SOGGA predicts that Ge$_2$Sn$_2$SeTe$_3$ (P4mm) has a volume of 27 Å³/atom.
r²SCAN predicts that AuPdPtTi (I-4m2) has a volume of 15 Å³/atom.
r²SCAN+D3(BJ) gives ordered WTe$_{0.75}$S$_{1.25}$ (Pm) a volume of 21 Å³/atom.
HSE gives PbCs$_2$Cl$_2$Br$_2$ (I4/mmm) a volume of 42 Å³/atom.
PET-OMat-S (machine-learned potential) predicts that SnFeAg$_2$S$_4$ (Pmn2$_1$) (remark: not the ground state) has a volume of 23 Å³/atom. Measurements on SnFeAg2S4 (I-42m) find a volume of 22.57 Å³/atom (diffraction).
r²SCAN predicts that ordered Ta$_{0.5}$Nb$_{0.5}$S$_2$ (I4$_1$md) has a volume of 20 Å³/atom.
HSE gives Y6AsPSb4 (Cmmm) a volume of 28 Å³/atom.
EAM (force field) predicts that NiCo$_7$ (Immm) has a volume of 11 Å³/atom.
r²SCAN predicts that GaTi$_3$O$_6$ (R3) has a volume of 10 Å³/atom.
DFT-LDA gives As$_5$P (Aem2) a volume of 20 Å³/atom.
r²SCAN gives Ruddlesden-Popper Sr2TiO4 (I4/mmm) a volume of 14 Å³/atom. When it is measured, the volume is 13.58 Å³/atom (diffraction).
GGA-PBEsol gives RuTi$_3$ (P4/mmm) a volume of 15 Å³/atom.
DFT-LDA predicts that AlPd$_2$Sr (Pmmn) has a volume of 21 Å³/atom.
rVV10 gives InSbS2Se (P21/m) a volume of 27 Å³/atom.
r²SCAN predicts that In$_4$Ba$_9$ (I4/m) has a volume of 46 Å³/atom.
PET-OMAD-S (machine-learned potential) gives CuMgBa (P-62m) a volume of 27 Å³/atom.